Computed values

r2SCAN meta-GGA predicts that tetragonal WCo$_3$Al$_2$ (P4/mmm) (+0.75% (001) biaxial strain) has a lattice parameter along the a axis of 2.761 angstrom, a c-axis lattice parameter of 9.312 angstrom, a theoretical density of 9.700 g cm⁻³, an avg. NN distance r$_{NN}$ of 2.464 angstrom, a smallest first-neighbour distance of cobalt of 2.430 angstrom and a distance from Co to its farthest first-shell neighbor of 2.906 angstrom.

HSE06 hybrid DFT gives monoclinic Cd$_4$Zn$_2$SeS$_3$Te$_2$ (C2) (-1.5% (001) biaxial strain) a lattice parameter along the a axis of 5.903 angstrom, a b lattice parameter of 17.76 angstrom, a c-axis lattice parameter of 6.104 angstrom, a theoretical density of 5.246 g cm⁻³, an avg. NN distance r$_{NN}$ of 2.524 angstrom and a smallest first-neighbour distance of selenium of 2.506 angstrom.

In experiments on unstrained BP (cubic, F-43m), the density is 2.97 g/cm³. r2SCAN+rVV10 gives hexagonal BP (P$\bar{6}$m2) (-1% uniaxial strain parallel to [1$\bar{1}$00]) a lattice parameter along the a axis of 3.180 angstrom, a c-axis lattice parameter of 7.385 angstrom, a theoretical density of 2.131 g cm⁻³, an avg. NN distance r$_{NN}$ of 1.836 angstrom, a smallest first-neighbour distance of phosphorus of 1.836 angstrom and a distance from P to its farthest first-shell neighbor of 1.845 angstrom.

r2SCAN meta-GGA predicts that tetragonal NaAcPb2S4 (I4/mmm) has a lattice parameter along the a axis of 5.979 angstrom, a c-axis lattice parameter of 12.01 angstrom, a theoretical density of 6.131 g cm⁻³, an avg. NN distance r$_{NN}$ of 2.988 angstrom and a mean separation ⟨d⟩ between sulfur and its 6 closest neighbors of 2.994 angstrom.

Experiment gives BaZnO2 (P3121) a = 5.886, c = 6.734 Å (diffraction). r2SCAN meta-GGA predicts that trigonal BaZnO$_2$ (P3$_1$21) has a lattice parameter along the a axis of 5.880 angstrom, a c-axis lattice parameter of 6.729 angstrom, a theoretical density of 5.803 g cm⁻³, an avg. NN distance r$_{NN}$ of 2.105 angstrom, a smallest first-neighbour distance of zinc of 1.920 angstrom and a distance from Zn to its farthest first-shell neighbor of 2.024 angstrom.

r2SCAN meta-GGA gives tetragonal MgRh$_2$NiC (P4/mmm) a lattice parameter along the a axis of 4.045 angstrom, a c-axis lattice parameter of 3.763 angstrom, a theoretical density of 8.114 g cm⁻³, an avg. NN distance r$_{NN}$ of 2.114 angstrom, a smallest first-neighbour distance of magnesium of 2.762 angstrom and a distance from Mg to its farthest first-shell neighbor of 2.860 angstrom.

r2SCAN meta-GGA gives orthorhombic La$_2$S$_2$Se (Immm) a lattice parameter along the a axis of 4.338 angstrom, a b lattice parameter of 5.568 angstrom, a c-axis lattice parameter of 13.84 angstrom, a theoretical density of 4.182 g cm⁻³, an avg. NN distance r$_{NN}$ of 2.909 angstrom and a mean separation ⟨d⟩ between selenium and its 4 closest neighbors of 3.063 angstrom.

r2SCAN meta-GGA predicts that NiCu4 (I4/m) (-1.2% biaxial strain in the (001) plane) has a lattice parameter along the a axis of 5.537 angstrom, a c-axis lattice parameter of 3.621 angstrom, a theoretical density of 9.361 g cm⁻³, an avg. NN distance r$_{NN}$ of 2.470 angstrom, a smallest first-neighbour distance of copper of 2.469 angstrom and a distance from Cu to its farthest first-shell neighbor of 2.526 angstrom.

In the lab, ZnLiVO4 (spinel, Fd-3m) shows a density of 4.34 g/cm³ (high-pressure spinel form, X-ray density). r2SCAN meta-GGA predicts that ZnLiVO4 (Cmcm) (at 5 GPa) has a lattice parameter along the a axis of 5.576 angstrom, a b lattice parameter of 8.435 angstrom, a c-axis lattice parameter of 6.125 angstrom, a theoretical density of 4.318 g cm⁻³, an avg. NN distance r$_{NN}$ of 1.775 angstrom and a mean distance between the zinc site and the 6 closest atoms of 2.078 angstrom.

As measured, WSe2 (P63/mmc) has a = 3.28 Å and a density of 9 g/cm³ (hexagonal). r2SCAN+D3(BJ) gives 2H-WSe$_2$ a lattice parameter along the a axis of 3.299 angstrom, a c-axis lattice parameter of 13.07 angstrom, a theoretical density of 9.210 g cm⁻³, an avg. NN distance r$_{NN}$ of 2.530 angstrom, a smallest first-neighbour distance of tungsten of 2.530 angstrom and a distance from W to its farthest first-shell neighbor of 2.530 angstrom.

Experiment gives P3N5 (Imm2) a = 2.617 Å (powder, synchrotron XRD, on the paper's own axes). Experiment gives P3N5 (γ, Imm2) at ambient pressure a density of 3.65 g/cm³. r2SCAN meta-GGA predicts that gamma-P3N5 (Imm2) (at 16 GPa) has a lattice parameter along the a axis of 2.578 angstrom, a b lattice parameter of 12.44 angstrom, a c-axis lattice parameter of 4.203 angstrom, a theoretical density of 4.016 g cm⁻³, an avg. NN distance r$_{NN}$ of 1.640 angstrom and a smallest first-neighbour distance of nitrogen of 1.564 angstrom.

In the lab, CsBr (Pm-3m) shows a = 4.286 Å (CsCl type, 298 K) and a density of 4.44 g/cm³ (CsCl type, 293 K). r2SCAN meta-GGA predicts that B2 CsBr has a lattice parameter along the a axis of 4.325 angstrom, a theoretical density of 4.367 g cm⁻³, an avg. NN distance r$_{NN}$ of 3.746 angstrom and a shortest Cs–X distance (X any atom) of 3.746 angstrom.